DFT results

DFT (PBEsol) predicts that monoclinic Fe2CoNiB4 (space group Pm) has a density of states N(E) averaged over approximately EF ± 0.2 eV of 0.495 states/eV per atom, a spin polarisation of the electronic states near the Fermi level of -55.56 % and a largest atomic spin magnetic moment of 0.676 μB. DFT (PBE) gives cuprite-type Ag2O a shear modulus (VRH average) of 1.69 GPa, a Hill-averaged Young's modulus of 5.04 GPa, a C11 of 73.53 GPa, a C12 of 68.82 GPa, a C44 of 1.36 GPa and a Poisson's ratio (Hill) of 0.488. WC predicts that L10 NiFe (under biaxial strain of +1% in the (001) plane, other dimensions fixed) has a density of states N(E) averaged over approximately EF ± 0.2 eV of 0.661 states/eV per atom, an average vF of 4.399 10⁵ m/s, a spin polarisation of the electronic states near the Fermi level of -46.37 % and a largest atomic spin magnetic moment of 2.639 μB. Measurements on unstrained NiFe (alloy, Fm-3m) find an ordered moment of 2.6 μB (for Fe, neutron diffuse scattering). DFT (PBEsol) predicts that hexagonal YCd2InO5 (space group P63/mmc) (remark: doubtful) has an ε(0) of 14.0.